Crystal; Space group; System; experiment; Functional; Remark; Result
Al5Ta3; #123; -; -; PET-OMat-S (machine-learned potential); -; "elastic constant C44 85.18 GPa; Poisson's ratio (Hill average) 0.297"
B1 sodium fluoride; -; -; volume = 12.49 Å³/atom (341 K, diffraction); PBEsol; -; volume 12.5 Å³/atom
Li2AlZn; Pmma; 2 + 2 superlattice; -; PBE+D4; -; volume 14.6 Å³/atom
B2 RuTi; -; at 3 GPa; -; PBEsol; -; "density of states within about 0.2 eV of the Fermi level 0.253 states/eV per atom; mean Fermi velocity 7.455 10⁵ m/s; Drude plasma energy (mean over directions) 5.061 eV; resistivity times mean free path, ρλ (mean over directions) 14.17 10⁻¹⁶ Ω m²"
AlNb2C MAX phase; #194; at 6 GPa; -; revPBE; -; density of states within about 0.2 eV of the Fermi level 0.374 states/eV per atom
gallium antimonide; -; +2.25% uniaxial strain along [111], other dimensions held; -; r²SCAN; -; "energy relative to the unstrained cell 4.581 meV/atom; uniaxial stress, positive in tension 2.370 GPa"
niobium; -; -; resistivity = 13.1 μΩ cm (bcc, 291 K); r²SCAN; -; phonon-limited resistivity at 300 K 19.2 μΩ cm
Zr2HfC2N; #156; -; -; PBEsol; -; phonon-limited resistivity at 300 K 11.2 μΩ cm
potassium hexafluoronickelate(IV); #225; on the lattice of K2SiF6; -; PBEsol; -; computed band gap 1.65 eV
MoTiN2; #44; -2.4% biaxial strain in the (001) plane, other dimensions held; -; PBE; -; "energy relative to the unstrained cell 32.17 meV/atom; mean in-plane stress, positive in tension -22.62 GPa"
gamma-copper(I) bromide; #216; -; band gap = 3.08 eV (γ, 0 K, direct); PBEsol; -; computed band gap 0.44 eV
cubic niobium carbide; -; -; volume = 11.16 Å³/atom (diffraction); PET-OMat-S (machine-learned potential); -; volume 11.4 Å³/atom
zinc selenide; -; -1.6% biaxial strain in the (001) plane; unstrained ZnSe (F-43m): volume = 22.55 Å³/atom (diffraction); SevenNet-0 (machine-learned potential); -; volume 23.4 Å³/atom
B4PAsSb2; #121; -; -; PBEsol; -; volume 15.1 Å³/atom
PbMg3Se4; #221; -; -; r²SCAN; -; volume 23.3 Å³/atom
zinc silicon nitride; #166; -; -; PET-OMAD-S (machine-learned potential); without LO-TO splitting; top optical phonon 733 cm-1
Nowotny–Juza lithium zinc phosphide; -; at 6 GPa; LiZnP (F-43m) at ambient pressure: volume = 16.08 Å³/atom (diffraction); PET-OMAD-S (machine-learned potential); -; volume 14.1 Å³/atom
ordered AlSb0.25P0.75; #215; -; -; HSE06@PBE; -; computed band gap 1.22 eV
cubic perovskite CsCdF3; Pm-3m; +2% biaxial strain in the (001) plane, other dimensions held; -; LDA; -; mean electron mass 0.39 m_e
Ti3NbC4; Pm-3m; -; Ti0.75Nb0.25C (alloy, Fm-3m): Young's modulus = 497 GPa (nanoindentation); PBEsol; -; "density of states within about 0.4 eV of the Fermi level 0.248 states/eV per atom; shear modulus (Hill average) 203.5 GPa; Young's modulus (Hill average) 492.7 GPa; highest zone-centre vibration of the computed cell 634.1 cm⁻¹; Poisson's ratio (Hill average) 0.211; longitudinal speed of sound in a polycrystal 9.790 km/s"
alpha-aluminum hydride; -; +0.75% biaxial strain in the (0001) plane; -; PET-OMat-S (machine-learned potential); -; "energy relative to the unstrained cell 0.156 meV/atom; mean in-plane stress, positive in tension 0.355 GPa"
CaCl2; Fm-3m; -; -; PBE+D3(BJ); -; "shear modulus (Hill average) 14.60 GPa; Young's modulus (Hill average) 39.32 GPa; elastic constant C11 94.68 GPa; elastic constant C12 16.82 GPa; elastic constant C44 6.49 GPa"
ordered MoSb0.5P0.5; #187; -; -; r²SCAN; -; volume 16.8 Å³/atom
perovskite KMgF3; Pm-3m; -; -; LDA; -; computed smallest direct gap 7.251 eV
W2TaTi; #123; -; -; EAM (force field); -; volume 16.7 Å³/atom
MgZnO2; R-3m; +1.6% uniaxial strain along [1-100], other dimensions held; -; PET-OMAD-S (machine-learned potential); -; lowest optical phonon at the zone centre (negative if imaginary) 155.9 cm⁻¹
frankdicksonite (barium fluoride); -; -; -; GLLB-SC; doubtful; hole mass (harmonic mean over directions) 1.603 m_e
TaHf2C2N; #156; -; -; PET-OMAD-S (machine-learned potential); -; "shear modulus (Hill average) 166.0 GPa; Young's modulus (Hill average) 410.9 GPa; elastic constant C11 474.4 GPa; elastic constant C12 139.5 GPa; elastic constant C13 171.3 GPa; elastic constant C33 433.5 GPa"
iridium; -; +1.5% biaxial strain in the (001) plane; unstrained Ir (fcc, Fm-3m): resistivity = 5.1 μΩ cm (293 K); r²SCAN; -; phonon-limited resistivity at 300 K 5.3 μΩ cm
antifluorite sodium telluride; -; -2% uniaxial strain along [001]; -; PBEsol on HSE06 bands with spin–orbit coupling; -; "electron mobility at 300 K (mean over directions) 131.5 cm²/(V s); electron mobility at 300 K (along the stress) 130.5 cm²/(V s); electron mobility at 300 K (across the stress, on average) 131.9 cm²/(V s)"
titanium nitride; -; +0.8% uniaxial strain along [111]; -; GFN1-xTB (tight binding); without LO-TO splitting; top optical phonon 283 cm-1
AuKTe; #194; -; volume = 30.36 Å³/atom (diffraction); PET-OMAD-S (machine-learned potential); -; volume 30.8 Å³/atom